{"compound": "zinc-blende CdSe", "space_group": "F-43m", "method": "MACE-MPA-0+D3(BJ) (machine-learned potential)", "cell volume per atom [Å3/atom]": 29, "measured": "CdSe (P63mc): volume = 28.05 Å³/atom (diffraction)"}
{"compound": "In2TeSe", "space_group": "P1", "method": "PET-OMAD-S+D3(BJ) (machine-learned potential)", "remark": "doubtful: it relaxed to a cell whose proportions differ from the given one's by over 8%", "cell volume per atom [Å3/atom]": 26}
{"compound": "tetragonal NaAgPo", "space_group": "#129", "method": "SOGGA", "cell volume per atom [Å3/atom]": 26}
{"compound": "CsKAl2Pb2", "space_group": "P4mm", "method": "SCAN+rVV10", "cell volume per atom [Å3/atom]": 33}
{"compound": "trigonal Th2NPO", "space_group": "#156", "method": "SevenNet-0 (machine-learned potential)", "cell volume per atom [Å3/atom]": 19}
{"compound": "antiperovskite Mn4N", "space_group": "Pm-3m", "system": "at 3 GPa", "method": "mBEEF", "cell volume per atom [Å3/atom]": 12, "measured": "Mn4N (Pm-3m) at ambient pressure: volume = 11.57 Å³/atom (diffraction)"}
{"compound": "tetragonal CdSn4SeTe4", "space_group": "#107", "method": "GGA-PBEsol", "cell volume per atom [Å3/atom]": 29}
{"compound": "trigonal CaRhPtO6", "space_group": "#149", "method": "PET-OMat-S (machine-learned potential)", "cell volume per atom [Å3/atom]": 13}
{"compound": "trigonal GeSi2", "space_group": "#164", "system": "at a pressure of 1.5 GPa", "method": "GFN1-xTB (tight binding)", "cell volume per atom [Å3/atom]": 22}
{"compound": "rhombohedral LuLaC2", "space_group": "#166", "method": "r²SCAN", "cell volume per atom [Å3/atom]": 17}
{"compound": "Hf2AlC MAX phase", "method": "AM05", "cell volume per atom [Å3/atom]": 16}
{"compound": "MgCuTe2", "space_group": "Amm2", "method": "GGA-PBEsol", "cell volume per atom [Å3/atom]": 24}
{"compound": "rhombohedral Sc4Al3N7", "space_group": "#160", "method": "BEEF-vdW", "cell volume per atom [Å3/atom]": 10}
{"compound": "orthorhombic ordered Ba0.25Sr0.75O", "space_group": "#65", "method": "rigid-ion Morse (force field)", "cell volume per atom [Å3/atom]": 18}
{"compound": "rhombohedral ScKS2", "space_group": "#166", "method": "r²SCAN0", "cell volume per atom [Å3/atom]": 23, "measured": "volume = 22.76 Å³/atom (292 K, diffraction)"}
{"compound": "trigonal Cs2LiIrBr6", "space_group": "#164", "method": "rev-vdW-DF2", "cell volume per atom [Å3/atom]": 31}